Calculated properties

- ordered CdPbS1.5Se0.5 in No. 156: rev-vdW-DF2 harmonic mean of the directional hole effective masses 0.895 mₑ
- InBN2 in No. 156: GGA-PBE harmonic mean of the directional hole effective masses 0.386 mₑ
- Bi2InSbSe6, sheet: PBE+D4 harmonic mean of the directional hole effective masses 0.840 mₑ
- h-BN in P63/mmc, +5.4% shear strain between [1-100] and [11-20]: LDA harmonic mean of the directional hole effective masses 1.193 mₑ
- yttrium oxide iodide (YOI) in No. 129, on the lattice of BiOI: r²SCAN harmonic mean of the directional hole effective masses 0.717 mₑ
- ordered Mg0.5Zn0.5Cl2 in No. 115, +2% uniaxial strain along [110], other dimensions held: r2SCAN+D3(BJ) (remark: doubtful) harmonic mean of the directional hole effective masses 1.951 mₑ
- ordered Mg0.25Cd0.25Zn0.5O in No. 38: PBE+D4 harmonic mean of the directional hole effective masses 0.514 mₑ
- silicon(IV) oxide (SiO2) in No. 56: GGA-PBE (remark: doubtful) harmonic mean of the directional hole effective masses 2.297 mₑ
- In4SiO8 in No. 12, at 1.5 GPa: rev-vdW-DF2 (remark: doubtful) harmonic mean of the directional hole effective masses 3.523 mₑ
- InGa2P3 in No. 146, at 1.5 GPa: TASK harmonic mean of the directional hole effective masses 0.296 mₑ
- Si2C3 in No. 119: LAK harmonic mean of the directional hole effective masses 0.568 mₑ
- ordered Li0.8Na0.2F in No. 139: GGA-PBE harmonic mean of the directional hole effective masses 2.311 mₑ
- ordered Ge0.5Si0.5O2 in No. 4: AM05 (remark: doubtful) harmonic mean of the directional hole effective masses 2.529 mₑ
- LiZnP in F-43m, +2% biaxial strain in the (001) plane: mBJ harmonic mean of the directional hole effective masses 0.304 mₑ
- NaSb in No. 14, -1.5% uniaxial strain along [100]: GGA-PBE harmonic mean of the directional hole effective masses 0.607 mₑ, E_strain 0.446 meV/atom, applied uniaxial stress (σ > 0 for tension) -0.237 GPa
- Pb2ZnSSe2 in No. 8: GGA-PBEsol (remark: doubtful) harmonic mean of the directional hole effective masses 0.542 mₑ
- Ca2LaTaO6 in No. 25: GGA-PBEsol (remark: doubtful) harmonic mean of the directional hole effective masses 2.894 mₑ
- manganese(IV) oxide (MnO2) in No. 102, at 4 GPa: r2SCAN+rVV10 harmonic mean of the directional hole effective masses 1.693 mₑ, largest on-site spin moment 2.679 μB [measured: MnO2 (rutile, P42/mnm) at ambient pressure: ordered moment 2.34 μB (for Mn, neutron scattering)]
- BaSrTi2O6 in R3m, -1.6% biaxial strain in the (0001) plane: GGA-PBE (remark: doubtful) harmonic mean of the directional hole effective masses 1.202 mₑ
- LuBiAl2O6 in No. 225: GGA-PBEsol (remark: doubtful) harmonic mean of the directional hole effective masses 0.934 mₑ
- WMoTe4 in Cc: GGA-PBE harmonic mean of the directional hole effective masses 1.448 mₑ
- Pb2ZrTiO6 in P4mm, -1.2% biaxial strain in the (001) plane: r²SCAN harmonic mean of the directional hole effective masses 0.541 mₑ
- Al3P2As in No. 156: PBE+D3(BJ) harmonic mean of the directional hole effective masses 0.316 mₑ, arithmetic mean of the Voigt and Reuss shear moduli 44.67 GPa, Hill-averaged Young's modulus 113.7 GPa, elastic stiffness constant C11 151.9 GPa, elastic stiffness constant C12 53.69 GPa
- LaScAl2O6 in No. 164, +1% biaxial strain in the (10-10) plane: GGA-PBE harmonic mean of the directional hole effective masses 1.758 mₑ, E_strain 1.647 meV/atom, average of the two in-plane principal stresses (tension taken as positive) 2.162 GPa
- Na3SbO4 in P-43n, -1% biaxial strain in the (111) plane: GGA-PBEsol harmonic mean of the directional hole effective masses 3.099 mₑ, E_strain 0.407 meV/atom, average of the two in-plane principal stresses (tension taken as positive) -0.350 GPa
- ZrSn2S3Se3, nanosheet: GGA-PBEsol harmonic mean of the directional hole effective masses 0.198 mₑ
- W3MoSe8 in Pmm2, -1.5% biaxial strain in the (010) plane: GFN1-xTB (tight binding) (remark: doubtful) harmonic mean of the directional hole effective masses 0.920 mₑ
- LiMn2InTe4 in I-42m: GGA-PBEsol harmonic mean of the directional hole effective masses 1.285 mₑ, largest on-site spin moment 4.438 μB
- Pb2SnTiO6 in P4mm, +2.4% uniaxial strain along [110]: GGA-PBE harmonic mean of the directional hole effective masses 0.628 mₑ, E_strain 3.462 meV/atom, applied uniaxial stress (σ > 0 for tension) 3.415 GPa
- AuAlAsBr in R3m: GGA-PBE harmonic mean of the directional hole effective masses 0.290 mₑ
- strontium monoxide (SrO) in No. 225, on the lattice of BaO: LDA harmonic mean of the directional hole effective masses 0.847 mₑ
- MoO3 in Pna21, +0.75% shear strain between [001] and [010]: r²SCAN (remark: doubtful) harmonic mean of the directional hole effective masses 3.354 mₑ